First-principles data

We ran DFT-LDA on orthorhombic cadmium tin bismuth antimonide CdSnBiSb (I2₁2₁2₁, No. 24) and found that its theoretical band gap is 0.00 eV.
When monoclinic AlAsIn₂P₂ (Cm, No. 8) (at 0.5 GPa) is calculated with GGA-PBEsol, the theoretical band gap is 0.83 eV.
In experiments on BiTaO4 (P-1), the band gap is 2.77 eV (powder, UV-visible diffuse reflectance). We ran evGW@r2SCAN on tetragonal bismuth tantalum oxide BiTaO₄ (I4₁/a, No. 88) and found that its theoretical band gap is 4.90 eV.
We ran DFT-LDA on rhombohedral As₂In₇P₅ (R3m, No. 160) and found that its theoretical band gap is 0.00 eV.
Measurements on MoAs2 (C2/m) find a band gap of 0 eV (a metal, no gap). When cubic molybdenum arsenide MoAs₂ (Fd-3m, No. 227) is calculated with HSE06 hybrid DFT, the theoretical band gap is 0.00 eV.
When orthorhombic lithium magnesium thallium oxide LiMgTlO₃ (Imm2, No. 44) is calculated with r2SCAN meta-GGA, the theoretical band gap is 1.25 eV.
We ran evGW0@r2SCAN on tetragonal magnesium aluminum selenide MgAl₂Se₄ (I-42m, No. 121) and found that its theoretical band gap is 3.83 eV.
We ran GGA-PBEsol on trigonal intermetallic CaNi₂InZn₂ (P-3m1, No. 164) (on the lattice of CaNi2AgZn2) and found that its theoretical band gap is 0.00 eV.
When LiHfIrGe (F-43m) (+3% shear strain between [001] and [110]) is calculated with HSE06 hybrid DFT, the theoretical band gap is 1.80 eV.
When monoclinic As₂Ga₂In₂PSb (Pm, No. 6) (on the lattice of In2Al2PSbAs2) is calculated with HSE03+SOC, the theoretical band gap is 0.27 eV.
We ran HSE06 hybrid DFT on tetragonal strontium tungsten sulfide SrWS₄ (I4₁/a, No. 88) and found that its theoretical band gap is 2.01 eV.
When orthorhombic Nb₂SSeTi₂ (Imma, No. 74) (+2.25% shear strain between [010] and [001]) is calculated with HSE06+D3(BJ), the theoretical band gap is 0.00 eV.
We ran DSH on rhombohedral AlAsInP (R3m, No. 160) (-1% biaxial strain in the (0001) plane) and found that its theoretical band gap is 2.10 eV.
Experiment gives BN (P63/mmc) a band gap of 5.95 eV (hexagonal). When h-BN (P6₃/mmc, No. 194) is calculated with DFT-LDA, the theoretical band gap is 4.00 eV.
When cubic scandium aluminum oxide ScAlO₃ (Pm-3m, No. 221) is calculated with evGW@r2SCAN, the theoretical band gap is 3.97 eV.
We ran HSE06 hybrid DFT on MoWAl (Fmm2) (on the lattice of TiWAl) and found that its theoretical band gap is 0.00 eV.